ZnMnO3 in R-3 was studied in r2SCAN+rVV10, where its formation energy equals -1.95 eV/atom.
Nb2Cr2C3 in C2/m was studied in r²SCAN, where its formation energy equals -0.38 eV/atom.
Within r2SCAN+U, orthorhombic SrV2O5 in Pmmn is found to have a formation energy of -2.81 eV/atom.
Within r²SCAN, perovskite NdRhO3 in Pnma is found to have a formation energy of -2.35 eV/atom.
Within r²SCAN, KAlSb4 in Pnma is found to have a formation energy of -0.33 eV/atom.
Within r2SCAN+rVV10, monoclinic Zr2SeS5 in Pm is found to have a formation energy of -1.41 eV/atom.
Cd3SeS2 in Fdd2 was studied in r2SCAN+rVV10, where its formation energy equals -0.76 eV/atom.
tetragonal Ni6BeSi in P4/mmm was studied in r²SCAN, where its formation energy equals -0.29 eV/atom.
Within r²SCAN, KYO2 in R-3m is found to have a formation energy of -3.02 eV/atom.
hexagonal ZrReSi in P-62m was studied in r²SCAN, where its formation energy equals -0.83 eV/atom.
monoclinic CuMnTeO6 in Pc was studied in r2SCAN+U, where its formation energy equals -1.28 eV/atom.
orthorhombic Ba2MgTe3 in Pnma was studied in r²SCAN, where its formation energy equals -1.76 eV/atom.
orthorhombic Mn24Fe5 in Fmm2 was studied in r²SCAN, where its formation energy equals 0.12 eV/atom.
tetragonal Fe2B in I4/mcm was studied in r²SCAN, where its formation energy equals -0.24 eV/atom. In the lab, it shows a formation enthalpy of -66.9 kJ/mol (at 298 K).
Within rev-vdW-DF2, orthorhombic YSI in Pmmn is found to have a formation energy of -1.88 eV/atom.
cubic CuMn2O4 in P4_332 was studied in r2SCAN+U, where its formation energy equals -1.64 eV/atom.